Within PBEsol, NiSi2 (space group Fm-3m) is found to have an a-axis lattice constant of 5.390 Å, a density ρ of 4.872 g/cm^3, a mean nearest-neighbour distance of 2.334 Å, a shortest Si–neighbor distance in the first coordination shell of 2.334 Å and a longest Si–neighbour distance in the first coordination sphere of 2.334 Å. As measured, it has a = 5.406 Å (cubic) and a density of 4.83 g/cm³ (cubic, 298 K). aluminum nitride (ε_biax = -1% in the (0001) plane) was studied in PBEsol, where its a-axis lattice constant equals 3.090 Å, its length of lattice vector c equals 5.026 Å, its density ρ equals 3.276 g/cm^3, its mean nearest-neighbour distance equals 1.885 Å, its shortest N–neighbor distance in the first coordination shell equals 1.885 Å and its longest N–neighbour distance in the first coordination sphere equals 1.904 Å. When unstrained AlN (P63mc) is measured, a = 3.112, c = 4.98 Å and the density is 3.3 g/cm³ (ceramic, 99% purity). antifluorite lithium selenide (under 2 GPa) was studied in PBEsol, where its a-axis lattice constant equals 5.877 Å, its density ρ equals 3.038 g/cm^3, its mean nearest-neighbour distance equals 2.545 Å, its shortest Li–neighbor distance in the first coordination shell equals 2.545 Å, its longest Li–neighbour distance in the first coordination sphere equals 2.545 Å and its dilatation ΔV/V equals -4.956 %. Experimentally, Li2Se (antifluorite, Fm-3m) at ambient pressure has a = 6.017 Å. Experimentally, Li2Se (fluorite, Fm-3m) at ambient pressure has a density of 2.83 g/cm³ (X-ray). cubic dicalcium germanide was studied in PBEsol, where its a-axis lattice constant equals 7.117 Å, its density ρ equals 2.815 g/cm^3, its mean nearest-neighbour distance equals 3.082 Å and its average bond length from Ca to its 4 closest atoms equals 3.082 Å. Within PBEsol, AgLaSb₂ (space group P4/nmm) is found to have an a-axis lattice constant of 4.377 Å, a length of lattice vector c of 10.65 Å, a density ρ of 7.981 g/cm^3 and a mean nearest-neighbour distance of 3.004 Å. As measured, it has a = 4.391, c = 10.848 Å (tetragonal ZrCuSi2-type, powder XRD). Within PBEsol, Al2BP3 (space group I-4m2) is found to have an a-axis lattice constant of 3.595 Å, a length of lattice vector c of 16.01 Å, a density ρ of 2.532 g/cm^3, a mean nearest-neighbour distance of 2.200 Å, a shortest B–neighbor distance in the first coordination shell of 2.088 Å and a longest B–neighbour distance in the first coordination sphere of 2.088 Å. Within PBEsol, TiAgAl2 (space group I-4m2) is found to have an a-axis lattice constant of 3.887 Å, a length of lattice vector c of 8.454 Å, a density ρ of 5.453 g/cm^3 and a mean nearest-neighbour distance of 2.748 Å. Within PBEsol, fcc La (space group Fm-3m) is found to have an a-axis lattice constant of 5.151 Å, a density ρ of 6.749 g/cm^3, a mean nearest-neighbour distance of 3.643 Å and an average bond length from La to its 12 closest atoms of 3.643 Å. Experimentally, La (Fm-3m) has a = 5.304 Å (β (fcc, A1), phase stable above 310 C) and a density of 6.15 g/cm³ (fcc, 293 K). Within PBEsol, GaPt₃ (space group I4/mcm) is found to have an a-axis lattice constant of 5.473 Å, a length of lattice vector c of 7.876 Å, a density ρ of 18.45 g/cm^3 and a mean nearest-neighbour distance of 2.607 Å. As measured, it has a = 5.492, c = 7.81 Å (γ1', SiU3 type). Within PBEsol, elemental silver is found to have an a-axis lattice constant of 4.053 Å, a density ρ of 10.76 g/cm^3 and a mean nearest-neighbour distance of 2.866 Å. Measurements on it find a = 4.09 Å (fcc) and a density of 10.5 g/cm³ (bulk). Ga₂InN₃ (space group I4̄m2) was studied in PBEsol, where its a-axis lattice constant equals 3.284 Å, its length of lattice vector c equals 14.08 Å, its density ρ equals 6.478 g/cm^3 and its mean nearest-neighbour distance equals 1.991 Å. Within PBEsol, lithium metal (space group Im3̄m) (under 2 GPa) is found to have an a-axis lattice constant of 3.299 Å, a density ρ of 0.642 g/cm^3, a mean nearest-neighbour distance of 2.857 Å, a shortest Li–neighbor distance in the first coordination shell of 2.857 Å, a longest Li–neighbour distance in the first coordination sphere of 2.857 Å and a dilatation ΔV/V of -11.29 %. Experiment gives Li (Im-3m) at ambient pressure a = 3.508 Å (293 K). Experiment gives Li (bcc, Im-3m) at ambient pressure a density of 0.53 g/cm³ (298 K). wurtzite BeO (space group P63mc) (at 12 GPa) was studied in PBEsol, where its a-axis lattice constant equals 2.651 Å, its length of lattice vector c equals 4.305 Å, its density ρ equals 3.170 g/cm^3, its mean nearest-neighbour distance equals 1.619 Å, its shortest O–neighbor distance in the first coordination shell equals 1.619 Å and its longest O–neighbour distance in the first coordination sphere equals 1.626 Å. Experimentally, BeO (P63mc) at ambient pressure has a density of 3 g/cm³ (fiber). Experimentally, BeO (wurtzite, P63mc) at ambient pressure has a = 2.698, c = 4.376 Å. cubic perovskite CsF₃Hg (space group Pm3̄m) (under 10 GPa) was studied in r²SCAN, where its a-axis lattice constant equals 4.415 Å, its density ρ equals 7.533 g/cm^3, its mean nearest-neighbour distance equals 2.391 Å, its shortest F–neighbor distance in the first coordination shell equals 2.208 Å, its longest F–neighbour distance in the first coordination sphere equals 2.208 Å and its dilatation ΔV/V equals -11.39 %. In experiments on CsF3Hg (Pm-3m) at ambient pressure, a = 4.57 Å. Within r²SCAN, NaCl-type lithium iodide (under 0.5 GPa) is found to have an a-axis lattice constant of 5.951 Å, a density ρ of 4.219 g/cm^3, a mean nearest-neighbour distance of 2.975 Å, a shortest Li–neighbor distance in the first coordination shell of 2.975 Å, a longest Li–neighbour distance in the first coordination sphere of 2.975 Å and a dilatation ΔV/V of -2.202 %. Experimentally, LiI (cubic, Fm-3m) at ambient pressure has a density of 4.08 g/cm³. Experimentally, LiI (α, NaCl type, Fm-3m) at ambient pressure has a = 6.026 Å (298 K). CaF2-type cobalt disilicide was studied in PBEsol, where its a-axis lattice constant equals 5.312 Å, its density ρ equals 5.100 g/cm^3, its mean nearest-neighbour distance equals 2.300 Å, its shortest Si–neighbor distance in the first coordination shell equals 2.300 Å and its longest Si–neighbour distance in the first coordination sphere equals 2.300 Å. Measurements on it find a = 5.367 Å (CaF2 type (C1), X-ray diffraction) and a density of 4.954 g/cm³ (cubic). CNNaO (space group R3m) was studied in r²SCAN, where its a-axis lattice constant equals 3.561 Å, its length of lattice vector c equals 15.07 Å, its density ρ equals 1.956 g/cm^3 and its mean nearest-neighbour distance equals 1.504 Å. Experiment gives it a = 3.576, c = 15.1 Å and a density of 1.937 g/cm³ (F5_1 type). NaZnSb (space group P4/nmm) (-2% biaxial strain in the (001) plane) was studied in PBEsol, where its a-axis lattice constant equals 4.306 Å, its length of lattice vector c equals 7.509 Å, its density ρ equals 5.012 g/cm^3, its mean nearest-neighbour distance equals 2.879 Å, its shortest Zn–neighbor distance in the first coordination shell equals 2.728 Å and its longest Zn–neighbour distance in the first coordination sphere equals 2.728 Å. Measurements on unstrained NaZnSb (P4/nmm) find a = 4.44, c = 7.49 Å (diffraction). cubic FeSbV (under 2 GPa) was studied in PBEsol, where its a-axis lattice constant equals 5.701 Å, its density ρ equals 8.191 g/cm^3, its mean nearest-neighbour distance equals 2.469 Å, its shortest Fe–neighbor distance in the first coordination shell equals 2.469 Å, its longest Fe–neighbour distance in the first coordination sphere equals 2.469 Å and its dilatation ΔV/V equals -1.086 %. In experiments on FeSbV (F-43m) at ambient pressure, a = 5.82 Å (powder). Within PBEsol, ordered AlP₀.₅As₀.₅ (space group P4̄m2) (ε_biax = -1% in the (001) plane) is found to have an a-axis lattice constant of 3.901 Å, a length of lattice vector c of 5.626 Å, a density ρ of 3.100 g/cm^3, a mean nearest-neighbour distance of 2.391 Å, a shortest As–neighbor distance in the first coordination shell of 2.434 Å and a longest As–neighbour distance in the first coordination sphere of 2.434 Å. KLaS2 (space group R-3m) was studied in PBEsol, where its a-axis lattice constant equals 4.242 Å, its length of lattice vector c equals 21.70 Å, its density ρ equals 3.567 g/cm^3 and its mean nearest-neighbour distance equals 2.966 Å. Experimentally, KLaS2 (R-3m) has a = 4.265, c = 21.929 Å (300 K, diffraction). Within rev-vdW-DF2, AlBN₂ (space group Pm) is found to have an a-axis lattice constant of 3.142 Å, a b lattice parameter of 2.797 Å, a length of lattice vector c of 4.449 Å, a density ρ of 2.853 g/cm^3, a mean nearest-neighbour distance of 1.537 Å and a conventional unit cell angle β of 101.6 deg. titanium mononitride (-1% uniaxial deformation along [111]) was studied in PBEsol, where its a-axis lattice constant equals 4.197 Å, its density ρ equals 5.558 g/cm^3, its mean nearest-neighbour distance equals 2.099 Å, its shortest Ti–neighbor distance in the first coordination shell equals 2.099 Å, its longest Ti–neighbour distance in the first coordination sphere equals 2.099 Å and its mean ε_trans equals 0.265 %. When unstrained TiN (B1, Fm-3m) is measured, a = 4.25 Å. When unstrained TiN (NaCl type, Fm-3m) is measured, the density is 5.44 g/cm³. Within PBEsol, InN₃Sc₂ (space group P3̄m1) is found to have an a-axis lattice constant of 3.217 Å, a length of lattice vector c of 7.766 Å, a density ρ of 5.889 g/cm^3 and a mean nearest-neighbour distance of 2.246 Å.